First-principles data

Nb$_{4}$CN$_{3}$ (space group Pm$\bar{3}$m, cubic) / rVV10 (remark: doubtful: the cell and its end members may not have kept one structure) / enthalpy of mixing ΔH$_{mix}$ from the Fm$\bar{3}$m end members NbC and NbN: -2.606 meV per atom
wurtzite SiGe (space group P63mc), (11-20) surface, 5.9 Å film, hydrogen-capped / DFT-PBE / surface formation energy with respect to the bulk and H$_{2}$ molecules: 0.220 J m-2
Ga$_{2}$NP (space group R3m, rhombohedral), oxygen on the nitrogen site, 1 in 7 / DFT (LDA) (remark: doubtful: it includes the strain energy of another functional's geometry) / ΔE$_{sub}$: -1.65 eV
cubic cadmium telluride, (110) slab, 14.0 Å film / PW91 (remark: doubtful: it includes the strain energy of another functional's geometry) / specific surface energy: 0.19 J m-2
InGa$_{6}$As$_{2}$Sb$_{5}$ (space group R3m, rhombohedral), neutral arsenic self-interstitial, 42-atom cell / BLYP / average DOS within approximately ±0.4 eV of the Fermi level: 0.109 states/eV per atom
AuAgIn (space group R3m, rhombohedral), (11$\bar{2}$0) slab, 4.7 Å film / DFT-r2SCAN (remark: doubtful: the k-mesh, or the interpolation on it, may be too coarse) / average DOS within approximately ±0.2 eV of the Fermi level: 0.393 states/eV per atom
ordered Si$_{3.5}$Ge$_{0.5}$C$_{3}$ (space group Cm, monoclinic), aluminum on the silicon site (site 2 of 7), 14.3% Al / DFT-r2SCAN (remark: doubtful) / average DOS within approximately ±0.4 eV of the Fermi level: 0.102 states/eV per atom
TaNb2Se6 (space group C2/m), sheet, 1 layer / PBE+D3(BJ) / energy of cleavage: 0.65 J m-2
ordered Hf$_{0.5}$Zr$_{0.5}$O$_{2}$ (space group Pc, monoclinic), (010) slab, 5.0 Å film / HSE06@PBE / electron affinity: 3.20 eV
PtPdSi (space group I-4m2), (100) surface, 6.1 Å film / DFT-PBEsol (remark: doubtful) / specific surface energy: 1.46 J m-2
Al$_{3}$Sn (space group I4/mmm, tetragonal), (100) slab, 4.3 Å film / revPBE+SOC / workfunction: 4.33 eV
Y3BiSe4 (space group Pm-3m) / MACE-MPA-0 (machine-learned potential) / enthalpy of formation: -1.31 eV atom⁻¹
AlGaNP (space group R3m, rhombohedral), selenium on the phosphorus site, 1 in 7 / DFT-PBEsol / ΔE$_{sub}$: -0.32 eV
SnGeBi$_{4}$Te$_{8}$ (space group P$\bar{1}$, triclinic), ultrathin sheet, 2 layers / DFT (LDA) / electron affinity: 4.65 eV
KBiTe2 (space group R-3m), As substituting for Te, under -0.8% of biaxial strain in the (0001) plane, 1 in 14 / MACE-MPA-0 (machine-learned potential) / ΔE$_{sub}$: 1.17 eV
SrTiO3 (space group P63/mmc), neutral Ti vacancy (site 1 of 2), 30-atom cell / DFT-HSE06 / calculated widest band gap in the vicinity of the Fermi level: 3.041 eV / calculated HOMO-LUMO energy gap ΔE$_{HL}$: 0.000 eV / largest atomic spin magnetic moment: 0.487 Bohr magnetons; vs experiment: undoped SrTiO3 (perovskite, Pm-3m): band gap 3.27 eV
In5P3Sb2 (space group R3m), (11-20) surface, 8.7 Å film / PBE+D3(BJ) / electron affinity: 3.90 eV
MgZnSnGeO6 (space group R3), Ag substituting for Mg, 1 in 4 / DFT-PBEsol / cell length a: 5.170 angstrom / lattice parameter c: 13.98 angstrom / average nearest-neighbor distance at the 6-coordinate dopant site: 2.248 angstrom / change in average atomic volume: 2.104 %
NaAgSn (space group P6$_{3}$/mmc, hexagonal), aluminum on the tin site, 1 in 12 / PBE+D3(BJ) (remark: doubtful: it includes the strain energy of another functional's geometry) / ΔE$_{sub}$: 0.61 eV
HfSe$_{2}$ (hafnium diselenide) (space group P6$_{3}$/mmc, hexagonal), ultrathin sheet, 1 layer / PBE+D3(BJ) / VBM depth below vacuum: 6.33 eV
ordered Sc$_{0.75}$Al$_{0.25}$N (space group R$\bar{3}$m, rhombohedral), cadmium on the aluminum site, 1 in 4 / DFT-PBEsol / calculated widest band gap in the vicinity of the Fermi level: 0.365 eV / calculated HOMO-LUMO energy gap ΔE$_{HL}$: 0.000 eV
YAl4N5 (space group Immm) / DFT-PBE / harmonic mean of the directional hole effective masses: 0.443 m₀
Cs$_{2}$CdCl$_{2}$F$_{2}$ (space group I4/mmm, tetragonal) / DFT-PBE / harmonic mean of the directional hole effective masses: 0.868 m₀
InSbSe$_{3}$ (space group R3m, rhombohedral) / PET-MAD-S 1.6+D3(BJ) (machine-learned potential) / frequency of the lowest Γ-point optical mode (negative values denote imaginary frequencies): 44.29 cm^-1
InGaSSe (space group R3m), sheet, 3 layers / HSE06@PBE / calculated lowest direct band-gap energy E$_{dir}$: 1.563 eV
WSe$_{2}$ (tungsten diselenide), niobium on the tungsten site in a sheet, 25% Nb / DFT-PBE (remark: doubtful) / total spin moment m$_{s}$ of the cell: 0.461 Bohr magnetons / largest atomic spin magnetic moment: 0.079 Bohr magnetons
NbMo$_{5}$ (space group Cmmm, orthorhombic), (010) slab, 6.7 Å film / DFT-PBEsol / mean nearest-neighbor separation: 2.670 angstrom / film thickness (nucleus to nucleus): 4.640 angstrom / minimum nearest-neighbour distance: 2.632 angstrom
MgZn3O4 (space group P-43m) / PET-OMat-S (machine-learned potential) / G$_{VRH}$: 42.79 GPa / VRH Young's modulus: 115.1 GPa / enthalpy of mixing ΔH$_{mix}$ from the F$\bar{4}$3m end members ZnO and MgO: -7.977 meV per atom
In$_{5}$GaPSb$_{2}$As$_{3}$ (space group Cm, monoclinic) / SevenNet-l3i5 (machine-learned potential) / enthalpy of formation: -0.21 eV atom⁻¹
NaLiTaNbO$_{6}$ (space group R3, rhombohedral) / DFT-PBEsol / enthalpy of formation: -2.66 eV atom⁻¹
hexagonal diamond tin / PET-OMAD-S (machine-learned potential) / atomic volume: 34.8 Å³ per atom; vs experiment: Sn (I41/amd): volume 27.05 Å³/atom (diffraction)
perovskite MgGeO3 (space group Pnma) / SevenNet-0 (machine-learned potential) / bulk modulus K: 186 GPa; vs experiment: bulk modulus 229 GPa (perovskite)